formula	space group	case	theory	calculated VBM–CBM gap [eV]	measured
LiNb3O8	P31m	-	hybrid DFT (HSE06)	4.15	LiNb3O8 (P21/c): band gap 3.71 eV (powder, diffuse reflectance)
BaSnS2	P21/c	-	hybrid DFT (HSE06)	2.54	band gap 2.4 eV (monoclinic)
TaNbS6	P-1, triclinic	-	hybrid DFT (HSE06)	1.02	-
H20Si17O7F14	P1, triclinic	-	hybrid DFT (HSE06)	4.64	-
KPd2S3	R-3m, rhombohedral	-	hybrid DFT (HSE06)	1.79	-
Li2InGaO4	Pc	-	hybrid DFT (HSE06)	3.97	-
NiIr3Be2	Cmcm	-	DFT (r2SCAN)	0.00	-
TiPN3	Pmc21, orthorhombic	start: r²SCAN	GW (G0W0 from r2SCAN)	1.87	-
InGa11B4O24	Pm, monoclinic	-	G0W0 with spin-orbit coupling	5.49	-
Ta3C2N	R-3m, rhombohedral	-	DFT (r2SCAN)	0.00	-
CsPtTlP2	Cmcm, orthorhombic	-	hybrid DFT (HSE06)	1.04	-
ZnGeSe2	P3m1, trigonal	-	r2SCAN+rVV10	1.30	-
YBiCu2S4	P3m1	-	hybrid DFT (HSE06)	1.37	-
α-TiNBr	Pmmn	-	HSE06+D3	1.59	-
SnF	P6/mmm, hexagonal	-	vdW-DF-cx	0.00	-
K2TlCl3	P4/mmm, tetragonal	-	DD-r2SCANH with spin-orbit coupling	5.40	-
RbNb3S6	P-3m1, trigonal	-	DFT (r2SCAN)	0.00	-
TiGeO3	R-3, rhombohedral	-	hybrid DFT (HSE06)	1.92	-
KAuSe	Cmcm	-	hybrid DFT (HSE06)	2.76	-
Y2B2Cl	P63/mmc	-	r2SCAN+rVV10	0.00	-
kesterite Na2ZnSnS4	-	-	hybrid DFT (HSE06)	3.13	band gap 3.1 eV (tetragonal)
LuHS	P4/nmm, tetragonal	-	hybrid DFT (HSE06)	1.12	-
LiGaSnS4	I-4	-	DD-r2SCANH with spin-orbit coupling	3.78	-
Ti2O3(CNO)2	C2/m	-	hybrid DFT (HSE06)	3.32	-